crystal & symmetry & case & functional & remark & maximum zone-center phonon frequency (no LO-TO splitting) [cm-1] & experiment \\
\hline
Mg$_{4}$ZnSe$_{5}$ & C2/m, No. 12 & - & GGA-PBE & without LO-TO splitting & 262 & - \\
Ga$_{2}$AlAs$_{3}$ & Imm2, No. 44 & - & PBE+D3(BJ) & without LO-TO splitting & 363 & - \\
ScInN$_{2}$ & R$\bar{3}$m, No. 166 & +1% biaxial strain parallel to (0001) & GGA-PBEsol & without LO-TO splitting & 597 & - \\
Cs$_{2}$TaNbO$_{6}$ & Pmm2, No. 25 & - & SevenNet-l3i5 (machine-learned potential) & without LO-TO splitting & 862 & - \\
MoAl & Cmmm, No. 65 & - & GGA-PBEsol & without LO-TO splitting & 364 & - \\
SrZrNi$_{2}$Sb$_{2}$ & R3m, No. 160 & - & MACE-MPA-0 (machine-learned potential) & without LO-TO splitting & 223 & - \\
TaWO$_{4}$ & Cmmm, No. 65 & - & PET-MAD-S 1.6 (machine-learned potential) & without LO-TO splitting & 737 & - \\
perovskite cesium cadmium fluoride & - & - & GGA-PBEsol & without LO-TO splitting & 381 & - \\
AgIn2 & Fm-3m & - & r²SCAN & without LO-TO splitting & 129 & - \\
ZrSi$_{5}$C$_{6}$ & P3m1, No. 156 & - & GFN1-xTB (tight binding) & without LO-TO splitting & 831 & - \\
Ge$_{2}$CO$_{6}$ & C2, No. 5 & - & MACE-MPA-0+D3(BJ) (machine-learned potential) & without LO-TO splitting & 970 & - \\
BaHfZn$_{2}$ & P4/mmm, No. 123 & - & SevenNet-l3i5 (machine-learned potential) & doubtful: it relaxed to a cell whose proportions differ from the given one's by over 8%; without LO-TO splitting & 162 & - \\
CdHgPBr & Pmm2, No. 25 & under uniaxial strain of +0.5% in the [010] direction & GGA-PBEsol & without LO-TO splitting & 368 & - \\
LaRu2Ge2 & I4/mmm & -2% biaxial strain in the (110) plane & MACE-MPA-0 (machine-learned potential) & without LO-TO splitting & 268 & - \\
LiH & Fm-3m & -1% uniaxial strain along [111] & GGA-PBE & without LO-TO splitting & 599 & unstrained LiH (Fm-3m): highest zone-centre phonon 592 cm⁻¹ (zone-centre TO phonon) \\
B$_{2}$NP & R3m, No. 160 & biaxially strained by -2.4% in the (0001) plane, cell otherwise fixed & GFN1-xTB (tight binding) & without LO-TO splitting & 997 & - \\